DFT results

Cu1 Rh2 Se4 [No. 227]
functional: DFT (LDA)
cell volume per atom: 18.6 Å³ per atom

O6 Ru1 Sr2 Zr1 [No. 225]
functional: r2SCAN+rVV10
cell volume per atom: 13.0 Å³ per atom

Hg3 La2 Pt3 [No. 38], -1.6% biaxial strain in the (001) plane
functional: PET-OMAD-S (machine-learned potential)
cell volume per atom: 21.9 Å³ per atom

Ba2 Br6 In1 K1 [No. 146]
functional: PET-OMAD-S (machine-learned potential)
cell volume per atom: 40.9 Å³ per atom

As2 Cu1 La1 Na1 Ni1 [No. 187], +1.6% biaxial strain in the (0001) plane
functional: DFT-HSE06
cell volume per atom: 20.8 Å³ per atom

zinc-blende ZnPo
functional: PBEsol+SOC
cell volume per atom: 31.6 Å³ per atom
experiment: volume = 31.39 Å³/atom (diffraction)

Fe4 S1 Sb4 Se3 [No. 1], at 20 GPa
functional: DFT-PBEsol
cell volume per atom: 15.2 Å³ per atom

As4 Ga7 P2 Sb1 [No. 160], at 4 GPa
functional: DFT-PBEsol
cell volume per atom: 21.6 Å³ per atom

P2 Pd1 Si1 [No. 46]
functional: DFT-r2SCAN
cell volume per atom: 18.4 Å³ per atom

As2 O2 S1 [No. 1], P1 order with 44% unlike pairs
functional: rev-vdW-DF2
cell volume per atom: 19.6 Å³ per atom

Al3 Ni1 Ti1 [No. 156]
functional: DFT-r2SCAN
cell volume per atom: 15.8 Å³ per atom

C3 Hf5 Ta1 V1 [No. 156]
functional: MACE-MPA-0 (machine-learned potential)
cell volume per atom: 16.2 Å³ per atom